DFT results

* MgZnSi₂N₄ (P2₁): DFT-PBEsol shortest Zn nearest-neighbour distance 2.034 Å, distance from zinc to the furthest atom in its first coordination sphere 2.064 Å
* PtPdGe2 (P21/m), -3% uniaxial strain along [010]: DFT (LDA) near-Fermi-level density of states (DOS, window half-width ≈ 0.2 eV) 0.257 states/eV per atom
* K₂NiAs₂ (potassium nickel arsenide) (Cmcm): PET-OMat-S+D3(BJ) (machine-learned potential) mean atomic volume 25.0 A^3/atom; vs lab value: volume 26.32 Å³/atom (diffraction)
* Lu2YSc3O9 (P3m1), +3% biaxial strain in the (0001) plane, other dimensions held: AM05 harmonic average of the effective mass of holes over crystal directions 0.938 m_e